According to PBE+D3(BJ), a 2D slab of trigonal In$_2$SeS [P3m1, #156] (3L) has a cleavage energy of 0.31 J/m2.

At the r2SCAN level, monoclinic Rh$_2$Ru$_5$ [C2/m, #12] shows a density of states within about 0.4 eV of the Fermi level of 1.031 states/eV per atom.

According to r2SCAN, half-Heusler NiLuSb [F$\bar{4}$3m, #216] has a hole mass (harmonic mean over directions) of 0.211 m_e. Measurements on it find a hole mass of 1.2 m_e (300 K, density-of-states mass).

According to WC, fluorite-type CoSi$_2$ has a density of states within about 0.4 eV of the Fermi level of 0.369 states/eV per atom.

According to HSE06@PBE, tetragonal HfSiO$_4$ [I$\bar{4}$m2, #119] has a calculated smallest direct gap of 5.779 eV.

At the PBE+D3(BJ) level, a P substitutional on Se (PSe) (site 3 of 4) in monoclinic ZrHf$_3$Se$_8$ [P2/m, #10] (substitution level 1/16) shows a lattice constant a of 6.433 Å, a lattice constant b of 3.715 Å, a lattice constant c of 11.97 Å, a mean distance from the doped site to its 3 nearest neighbours of 2.551 Å and a change in volume per atom of -1.934 %.

At the EAM (force field) level, CoPdNi [P3m1] shows a bulk modulus of 160 GPa.

At the HSE06@PBE level, a (010)-oriented monoclinic AlAuS$_3$ surface [Cc, #9] (film thickness 22.5 Å) (remark: doubtful: the step to a band edge, which was taken from another method's bands, may not hold here) shows a calculated smallest direct gap of 1.056 eV.

At the TPSS level, a (0001)-oriented hexagonal GeO$_2$ surface (film thickness 9.5 Å) shows an ionization energy of 8.25 eV.

At the LDA level, the (010) surface of Ga [Cmce] (15.3 Å film) (remark: doubtful) shows a density of states within about 0.2 eV of the Fermi level of 0.464 states/eV per atom.

According to PBEsol, the (010) surface of FeSb2 [Pnnm] (12.9 Å film) (remark: doubtful) has a work function of 4.69 eV.

At the PBEsol level, a Zr substitutional on Hf (ZrHf) in tetragonal Hf$_2$SiAs$_3$ [P$\bar{4}$m2, #115] (dopant: Zr, 25%) shows a density of states within about 0.4 eV of the Fermi level of 0.292 states/eV per atom.